| Crystal | Symmetry | System | Functional | Remark | Result | experimental value |
|---|---|---|---|---|---|---|
| tetragonal ZrOS | P4/nmm | - | GGA-PBE | - | average volume per atom 13.9 Å³/atom | ZrOS (P213): volume = 15.40 Å³/atom (diffraction) |
| Ni₃CoB₂ | Fmm2 | [001] axis strained by +3%, remaining dimensions unchanged | GGA-PBE | - | electronic DOS in a window of about ±0.2 eV centered on the Fermi energy 0.773 states/eV per atom; spin polarization near the Fermi level -17.45 %; highest spin moment of any atom 0.746 μB; elastic strain energy 10.15 meV atom⁻¹; applied uniaxial stress (σ > 0 for tension) 11.79 GPa | - |
| PbBaPBr | Pmm2 | - | AM05 | - | formation energy per atom -0.78 eV per atom | - |
| Sc2Ge2Te5 | P-3m1 | -3.6% uniaxial strain along [0001] | rev-vdW-DF2 | - | harmonic mean of the directional hole effective masses 0.317 mₑ; elastic strain energy 5.982 meV atom⁻¹; applied uniaxial stress (σ > 0 for tension) -1.889 GPa | - |
| Pb₂ScTaO₆ (lead scandium tantalum oxide) | Amm2 | - | GGA-PBE | - | computed Eg^dir 2.921 eV | - |
| ordered Sc₀.₅Al₀.₅N | Cm | with the lattice vectors of GaAlN₂ | GGA-PBE | - | harmonic mean of the directional hole effective masses 3.006 mₑ | - |
| InAl2P3 | P3m1 | at 8 GPa | GGA-PBEsol | - | computed bandgap 0.94 eV | - |
| hexagonal molybdenum monophosphide | - | under biaxial strain of -2% in the (101̄0) plane | GGA-PBE | - | average volume per atom 14.2 Å³/atom | unstrained MoP (P-6m2): volume = 14.35 Å³/atom (diffraction) |
| NaYPd10 | P6/mmm | +0.8% uniaxial strain along [0001] | SevenNet-l3i5 (machine-learned potential) | - | elastic strain energy 0.662 meV atom⁻¹; applied uniaxial stress (σ > 0 for tension) 1.440 GPa | - |
| ordered MgSn₀.₅Si₀.₅N₂ | C2 | at a pressure of 4 GPa | GGA-PBE | - | average volume per atom 12.1 Å³/atom | - |
| TiSnBa₂O₆ | P4/mmm | at a pressure of 4 GPa | rev-vdW-DF2 | - | computed bandgap 1.86 eV | - |
| W₃Ti₂ | C2/m | - | PBE+SOC | - | electronic DOS in a window of about ±0.2 eV centered on the Fermi energy 1.066 states/eV per atom | - |
| In₃LiO₂ | R3̄m | - | SevenNet-l3i5 (machine-learned potential) | doubtful: it relaxed to a cell whose proportions differ from the given one's by over 8% | average volume per atom 21.0 Å³/atom | - |
| Hg5S2Se2Te | I-4m2 | - | PET-OMat-S (machine-learned potential) | - | minimum optical phonon frequency ω_min at the Γ point (imaginary modes negative) 15.75 cm-1 | - |
| Pt₂P | P4/nmm | - | GGA-PBE | - | average volume per atom 15.8 Å³/atom | - |
| trigonal tellurium | P3₁21 | - | PBE+D3(BJ) | - | minimum optical phonon frequency ω_min at the Γ point (imaginary modes negative) 82.25 cm-1 | - |